GGA-PBE run on Sn8AuPd (space group C222), +3% biaxial strain in the (100) plane finished: volume = 26.2 Å³/atom
rigid-ion Morse (force field) run on ringwoodite (Mg2SiO4), -1% biaxial strain in the (001) plane finished: volume = 9.6 Å³/atom; vs measured: unstrained Mg2SiO4 (Fd-3m): volume = 9.36 Å³/atom (diffraction)